crystal	symmetry	case	theory	volume [Å³ per atom]	observed
tetragonal Cu2 F1 P1 Se4	I4/mmm	-	r²SCAN+rVV10	18	-
Mg5P2Te2	P-3m1	-	r²SCAN+rVV10	26	-
monoclinic F3 Sn1	P2$_{1}$/m	-	r²SCAN+rVV10	16	-
monoclinic Cu1 F6 Pd2	P2$_{1}$/c	-	r2SCAN	13	-
cubic Ag1 H4 Pd3	Fm$\bar{3}$m	-	r2SCAN	10	-
monoclinic Al2 Hf1 Te5	C2/m	-	r²SCAN+rVV10	33	-
orthorhombic Co1 Ni8 Si2	Immm	-	r2SCAN	11	-
orthorhombic Ge2 K2 Li1 Rb1 Si2	Pmmn	-	r2SCAN	30	-
cubic Al1 Li1 S8 Sc4	F$\bar{4}$3m	-	r2SCAN	21	-
Cs9(CN)2I7	P-3	-	r2SCAN	42	-
monoclinic Ir2 O5 Ti1	Cc	-	HSEsol	11	-
cubic double perovskite BYNO	-	-	r2SCAN	15	volume = 14.99 Å³/atom (diffraction)
monoclinic Cr1 O4 W1	C2/m	-	HSE06	10	-
KSrGd2Y3O5Cl6	Cm	-	HSE06	24	-
Li6MgV3O3H6F23	R3	-	HSE06	25	-
monoclinic Mn1 N2 Sr1	P2$_{1}$/c	-	r2SCAN	14	-
PtTiF4	Pmma	-	r²SCAN+U	17	-
tetragonal Bi1 Ta2 V1	P4/mmm	NSP calculation	r²SCAN+rVV10	20	-
Y2MgO4	P4/mmm	-	r2SCAN	14	-
Ba3Fe4Pd2As6	I4/mmm	-	r2SCAN	22	-
monoclinic indium monoselenide	C2/c	-	r²SCAN+rVV10	29	-
hexagonal B1 Ga6	P6$_{3}$/mcm	-	r2SCAN	18	-
tetragonal Mn2 Rh1 Ti1	P4/mmm	-	r2SCAN	14	-
hexagonal Hf1 La2 O4	P6$_{3}$/mmc	-	r2SCAN	16	-
cubic Br6 Cr1 Cs1 Ge1 Tl1	F$\bar{4}$3m	-	r²SCAN+rVV10	31	-
monoclinic Ge1 Ir1 O4	P2$_{1}$/c	-	r2SCAN	10	-
trigonal Ir2 O6 Y1	P$\bar{3}$1m	-	r2SCAN	12	-
trigonal Co1 In2 Te4	P3m1	-	r²SCAN+rVV10	32	-
cubic Mn1 W1	Pm$\bar{3}$m	-	r2SCAN	14	-
triclinic Ca1 Cd1 O3 Te1 V1	P1	-	r2SCAN	18	-
hexagonal Nb1 Se4 Sn1	P6$_{3}$/mmc	-	r²SCAN+rVV10	27	-
PtInS4	P2/m	-	r²SCAN+rVV10	20	-